Ba3Sr2Ca (Pm) by hybrid DFT (HSE06) -> bulk modulus B_0 10 GPa
WCr2 (I4/mmm), (001) surface, 4.4 Å film by DFT (r2SCAN) -> magnetization M 2.0 μ_B/atom
CsCl-type RhIn, Ta atom occupying a Rh lattice site, site fraction 1/16 by DFT (LDA) -> N(E) within ~0.4 eV of E_F 0.545 states/eV per atom
cubic Laves phase TmAl2 by DFT (PBEsol) -> a 7.780 Å [lab value: a = 7.78 Å (powder)]